Calculations on w-aluminum nitride (uniaxial strain ε = +0.5% along [0001]) with r2SCAN yield an atomic volume of 10.4 Å³ per atom. As measured, unstrained AlN (P63mc) has a volume of 10.43 Å³/atom (diffraction).

With r2SCAN, we obtain for Y6C2NO3 (C2/m, #12) an a of 6.037 Å, a unit-cell edge length b of 10.46 Å, a length of lattice vector c of 6.013 Å, a mass density of 5.749 g cm⁻³, a mean NN distance of 2.446 Å and a lattice parameter β (conventional cell) of 109.5 °.

Calculations on CdMg4O5 (I-4m2) (+6.75% shear strain between [001] and [100]) with PBEsol yield a static dielectric constant κ of 7.1.

With PET-OMat-S (machine-learned potential), we obtain for Al2AgCu5 (P4/mmm) an atomic volume of 13.2 Å³ per atom.

With HSE06, we obtain for C11b PdTi2 (-1.5% biaxial strain parallel to (100)) a minimum optical phonon frequency ω_min at the Γ point (imaginary modes negative) of 155.8 cm-1.

Calculations on CuAl3P2S2 (P-4m2) with PBEsol yield a minimum optical phonon frequency ω_min at the Γ point (imaginary modes negative) of 77.06 cm-1.

With MACE-MPA-0 (machine-learned potential), we obtain for VCr2 (Fd-3m) a minimum optical phonon frequency ω_min at the Γ point (imaginary modes negative) of 155.6 cm-1.

Calculations on MoCr3Ti2 (R-3m, #166) with MACE-MPA-0 (machine-learned potential) yield an atomic volume of 14.3 Å³ per atom.

With PBEsol, we obtain for NbHfCo4Si4 (Cmmm, #65) a Debye temperature ΘD from the average sound velocity of 541.1 K.

With r2SCAN0, we obtain for Ga3InAs4 (Amm2, #38) a calculated minimum direct energy gap of 1.768 eV. Measurements on In0.25Ga0.75As (alloy, F-43m) find a band gap of 1.18 eV (film, strained on GaAs, optical measurement).

Calculations on MoWTa2 (Fm-3m, #225) with r2SCAN yield an enthalpy of formation of -0.15 eV/atom.

With DD-r2SCANH, we obtain for Zn4MgSSe4 (I-4m2, #119) a calculated E_gap of 3.22 eV.